Computed values

1. NaO [P-62m]: DFT (r2SCAN) (remark: without LO-TO splitting) highest-frequency Γ mode without LO–TO splitting 862 1/cm; vs measured: highest zone-centre phonon = 793 cm⁻¹ (powder, Raman spectroscopy)
2. Ga₄Cu₂Fe [I4/mmm], -2% biaxial strain in the (100) plane: DFT (r2SCAN) c-axis length 11.72 Å, calculated density 8.126 g/cm^3, average nearest-neighbour interatomic distance 2.416 Å, shortest Ga nearest-neighbour distance 2.377 Å, d_max from Ga to its first coordination shell 2.839 Å, (100) out-of-plane strain 1.359 %
3. Mo2VC [P63/mmc]: r2SCAN+D3(BJ) calculated electronic band gap 0.00 eV
4. LiAsF6 [Fm-3m]: HSE06+BSE binding energy E_b of the lowest-energy direct exciton 3.780 eV, spectral position of the lowest-energy bright exciton 5.578 eV, BSE refractive index at 589 nm 1.428
5. PtSi₄C₄Sn [P3m1]: DFT (PBEsol) D(E) averaged from about 0.2 eV below to about 0.2 eV above E_F 0.155 states/eV per atom
6. ZnCd₂O₃ [Cc]: DFT (r2SCAN) unit cell dimension a 5.963 Å, cell length b 10.46 Å, c-axis length 5.913 Å, calculated density 6.412 g/cm^3, average nearest-neighbour interatomic distance 2.043 Å, β angle of the conventional unit cell 108.3 deg
7. fluorite-type CuAl₂: EAM (force field) volume per atom 15.2 Å³/atom; vs measured: CuAl2 (I4/mcm): volume = 14.96 Å³/atom (diffraction)
8. Cd2SiTe4 [I-42m]: GAM K_0 21 GPa
9. SnCuAg₂ [P4/mmm]: HISS+SOC calculated electronic band gap 0.00 eV
10. MgHfIrIn [F-43m]: PBEsol+D3(BJ)-ATM harmonic average of the effective mass of holes over crystal directions 0.554 m_0, Voigt–Reuss–Hill shear modulus 59.04 GPa, polycrystalline Young's modulus (Hill) 157.5 GPa, c11 185.4 GPa, c12 144.1 GPa
11. Y₂SbSe [P4/mmm]: DFT-LDA frequency of the lowest Γ-point optical mode (negative values denote imaginary frequencies) 67.70 1/cm
12. Na₂KP [R3m]: OFR2 volume per atom 29.2 Å³/atom
13. MgCaBa [I4mm]: PET-OMAD-S (machine-learned potential) Voigt–Reuss–Hill shear modulus 9.76 GPa, polycrystalline Young's modulus (Hill) 24.33 GPa, c11 24.27 GPa, c12 9.19 GPa, c13 13.39 GPa, c33 23.74 GPa
14. AgAu₂ [I4/mmm], on the lattice of Au2In: DFT (PBEsol) ρλ perpendicular to the c-axis 10.93 10⁻¹⁶ Ω m², ρλ along the c-axis 9.816 10⁻¹⁶ Ω m²
15. AuCuBa₂O₄ [P4/mmm]: SevenNet-0 (machine-learned potential) volume per atom 17.9 Å³/atom
16. InAuTi [F-43m], +3% biaxial strain in the (001) plane: mBJ calculated E_g^dir 0.512 eV
17. Sn₂Mg₂Sr [I4/mmm]: DFT (r2SCAN) calculated density 4.407 g/cm^3, average nearest-neighbour interatomic distance 3.047 Å, unit cell dimension a 4.769 Å, c-axis length 12.38 Å, mean Mg-site bond distance (CN = 4) 2.902 Å
18. BaO [F-43m]: DFT (PBEsol) energy relative to the P63mc phase -12.35 meV per atom
19. AlScO₃ [P2₁/m]: optB88-vdW volume per atom 12.2 Å³/atom; vs measured: AlScO3 (Pnma): volume = 9.30 Å³/atom (diffraction)
20. Mg₄TeSe₃ [P6₃mc]: hybrid DFT (HSE06) (remark: doubtful: it includes the strain energy of another functional's geometry) MgTe–MgSe mixing energy (P63mc endmembers as reference) 10.70 meV per atom
21. 2H-NbSe2 [P63/mmc], +1.5% biaxial strain in the (0001) plane: PBEsol+DMFT largest persistent d-electron local moment in the paramagnet 0.306 μB, instantaneous d-shell moment (maximum over sites) 1.715 μB, quasiparticle mass renormalisation 1.220
22. perovskite TaKO₃, -1% uniaxial strain along [111]: hybrid DFT (HSE06) calculated E_g^dir 4.107 eV, E_strain 1.183 meV per atom, σ (uniaxial, tension positive) -2.840 GPa; vs measured: unstrained TaKO3 (Pm-3m): smallest direct gap = 4.35 eV (single crystal, spectroscopic ellipsometry)
23. BeZn₃N₂O [P4/mmm]: DFT (PBEsol) volume per atom 10.1 Å³/atom
24. ZnMoNb₂ [P4/mmm]: hybrid DFT (HSE06) (remark: doubtful: it includes the strain energy of another functional's geometry) E_f -0.09 eV atom⁻¹